DFT results

Within PBE, CeNi2Pt3 in P6/mmm is found to have an incompressibility of 173 GPa.
Ir2PdB3 in P63/mmc was studied in r²SCAN, where its incompressibility equals 251 GPa.
Within r²SCAN, LuNi2RhB2 in Imma is found to have an incompressibility of 222 GPa.
CdSiF6 in R-3 was studied in r²SCAN+rVV10, where its incompressibility equals 29 GPa.
Gd2LuAu2 in P4/mbm was studied in r²SCAN, where its incompressibility equals 78 GPa.
InGaAs2 in I-42d was studied in r²SCAN+rVV10, where its incompressibility equals 67 GPa.
CuMg(CO3)2 in P-1 was studied in r²SCAN, where its incompressibility equals 110 GPa.
Within PBE, YB4 in P4/mbm is found to have an incompressibility of 178 GPa. When it is measured, the bulk modulus is 185 GPa (powder, high-pressure X-ray diffraction).
Re8In2P in P4/mmm was studied in r²SCAN, where its incompressibility equals 217 GPa.
Within PBE, CaNi2Zn3 in P6/mmm is found to have an incompressibility of 88 GPa.
Within r²SCAN, CaNi2As2 in I4/mmm is found to have an incompressibility of 94 GPa.
UPdGa5 in P4/mmm was studied in r²SCAN, where its incompressibility equals 99 GPa.
Within r²SCAN, cadmium orthoarsenate (Cd3(AsO4)2) in P-1 is found to have an incompressibility of 50 GPa.
Within PBE, Ce2IrIn8 in P4/mmm is found to have an incompressibility of 64 GPa. In experiments on Ce2IrIn8 (P4/mmm), the bulk modulus is 69.4 GPa (tetragonal Ho2CoGa8 type, powder, 295 K, high-pressure x-ray diffraction).
Within PBE, TiS in P-6m2 is found to have an incompressibility of 141 GPa.
Within r²SCAN, HfAuIn in F-43m is found to have an incompressibility of 125 GPa.